| formula | space group | system | theory | remark | result | expt. |
|---|---|---|---|---|---|---|
| AlInGa₄N₆ | Cm | +2.25% shear strain between [100] and [010] | HSE06@PBE | - | calculated band gap 2.62 eV | - |
| Ga₄Al₂P₃As₃ | Cm | +3% uniaxial strain along [010], other dimensions held | PBE | - | hole eff. mass (directional harmonic avg.) 0.179 m_e; strain energy per atom 7.698 meV atom⁻¹; uniaxial stress (tension positive) 3.722 GPa | - |
| TiMo₃CN₃ | P3m1 | -2.25% biaxial strain in the (11-20) plane | SevenNet-0 (machine-learned potential) | - | atomic volume 10.1 Å^3/atom | - |
| cubic titania | Fm3̄m | - | PET-MAD-S 1.6 (machine-learned potential) | - | atomic volume 9.2 Å^3/atom | TiO2 (P42/mnm): volume 10.39 Å³/atom (diffraction) |
| La₃FeAl₂O₉ | P4/mmm | - | PBE | - | formation enthalpy -2.99 eV per atom | - |
| WMoS4 | P-6m2 | +0.5% biaxial strain in the (0001) plane | GW (G0W0@LDA) | - | calculated band gap 1.27 eV | unstrained WMoS4 (alloy, P63/mmc): band gap 1.4 eV (photoluminescence at ambient conditions) |
| PbGeC₂ | P3m1 | on the lattice of PbSiC2 | PBEsol | - | VRH shear modulus G 92.43 GPa; isotropic Young's modulus in the Voigt–Reuss–Hill (VRH) scheme 235.5 GPa; C11 305.1 GPa; C12 110.3 GPa; C13 88.23 GPa | - |
| Hf2ZrS5Se | P3m1 | +0.75% biaxial strain in the (0001) plane | r²SCAN+D3(BJ) | - | atomic volume 23.1 Å^3/atom | - |
| InGa₃Se₄ | P3m1 | - | PBE+D3(BJ) | - | hole eff. mass (directional harmonic avg.) 0.185 m_e | - |
| BC8 elemental silicon | - | +3% biaxial strain in the (001) plane, other dimensions held | PBE | - | lowest optical phonon frequency at Γ (imaginary shown as negative) 158.2 cm^-1 | - |
| Ni2PbSb3O8 | Ama2 | - | PBE+U | - | maximum site-projected spin moment 1.780 Bohr magnetons | - |
| GeSb₂Se₂Te₂ | - | two-dimensional structure, -0.75% biaxial strain in its plane | PBEsol | doubtful | ionization potential 5.63 eV | - |
| V₄ZrN₅ | R3̄m | - | PBE | - | average DOS within approximately ±0.2 eV of the Fermi level 0.703 states/eV per atom | - |
| Ge₄SSe₂Te | Pm | -1% biaxial strain in the (001) plane | LDA+SOC | - | calculated E_g (direct) 0.510 eV | - |
| HfNiGe₂ | Pmn2₁ | +2.4% uniaxial strain along [001] | PBEsol | - | a-axis lattice constant 3.864 Å; lattice parameter b 5.925 Å; lattice parameter c 5.531 Å; density 10.03 g cm⁻³; ⟨d_NN⟩ 2.465 Å; shortest center-to-vertex distance in the Hf coordination polyhedron 2.698 Å | - |
| γ-Cu₃Sn | Fm3̄m | at 3 GPa | PBE | - | calculated band gap 0.00 eV | Cu3Sn (Cmcm) at ambient pressure: band gap 0 eV (metallic, no gap) |